[TM] Ru₂FeAl [Fm-3m, cubic], +1.6% biaxial strain parallel to (110), zero out-of-plane strain (remark: not the ground state): net magnetization = 0.78 μB per atom
[PBEsol+DMFT] PbNiPt₂O₆ [Cmmm, orthorhombic]: calculated energy gap = 0.00 eV
[HSE] SbGaF₆ [R-3, rhombohedral]: calculated lowest direct bandgap = 5.488 eV
[GGA-PBEsol] SrAsH [R3m, rhombohedral], -1.5% equibiaxial strain in (0001): volume per atom = 21.0 Å³ per atom
[SCAN+rVV10] Sr₃Fe₂O₄I₂ [I4/mmm, tetragonal]: near-Fermi-level density of states (DOS, window half-width ≈ 0.4 eV) = 0.255 states/eV per atom, spin polarization near the Fermi level = -74.34 %, largest on-site spin moment = 3.571 μB
[PET-OMat-S (machine-learned potential)] Co₃NiGa₂ [P-3m1, trigonal]: lowest Γ-point phonon frequency excluding acoustic modes (imaginary reported as negative) = 128.6 cm-1
[MACE-MPA-0 (machine-learned potential)] NbW2AgAl5 [C2]: volume per atom = 15.9 Å³ per atom
[r²SCAN] PtAu₂AgIn₂ [R3m, rhombohedral], pressurized to 1.5 GPa: near-Fermi-level density of states (DOS, window half-width ≈ 0.2 eV) = 0.362 states/eV per atom
[r²SCAN] triclinic disilver dimolybdate: calculated lowest direct bandgap = 1.812 eV [measured: smallest direct gap 2.71 eV (diffuse reflectance)]
[GGA-PBEsol] Pt6Mn5Al [C2/m] (remark: not the ground state): ΔH_f = -0.27 eV per atom
[DD-r2SCANH] CH₃GeNO [Pnma, orthorhombic], pressurized to 2 GPa: calculated lowest direct bandgap = 8.517 eV
[GGA-PBEsol] Ag₂PdSe₂ [Cmc2₁, orthorhombic]: ΔH_f = -0.15 eV per atom
[SevenNet-0 (machine-learned potential)] LaCuSe₂ [P6₃/mmc, hexagonal]: volume per atom = 33.5 Å³ per atom [measured: LaCuSe2 (P21/c): volume 23.06 Å³/atom (diffraction)]
[rev-vdW-DF2] body-centered cubic columbium: optical reflectance for 589 nm light = 56.12 %, optical constant n at 589 nm = 3.280, imaginary refractive index (589 nm) = 3.403, optical constant n at 193 nm = 0.699, imaginary refractive index (193 nm) = 2.750 [measured: refractive index 3 (at 632.8 nm, ellipsometry)]
[GGA-PBEsol] Ti₆CoPt [I4/mmm, tetragonal], +2% biaxial strain parallel to (001), zero out-of-plane strain (remark: doubtful: the average over energy may be far from the value at the Fermi level itself, and can even change the other way): near-Fermi-level density of states (DOS, window half-width ≈ 0.2 eV) = 1.277 states/eV per atom
[EAM (force field)] ZrPd2Cu [I4/mmm], -4.5% biaxial strain in the (110) plane (remark: doubtful: it relaxed to a cell whose proportions differ from the given one's by over 8%): volume per atom = 15.5 Å³ per atom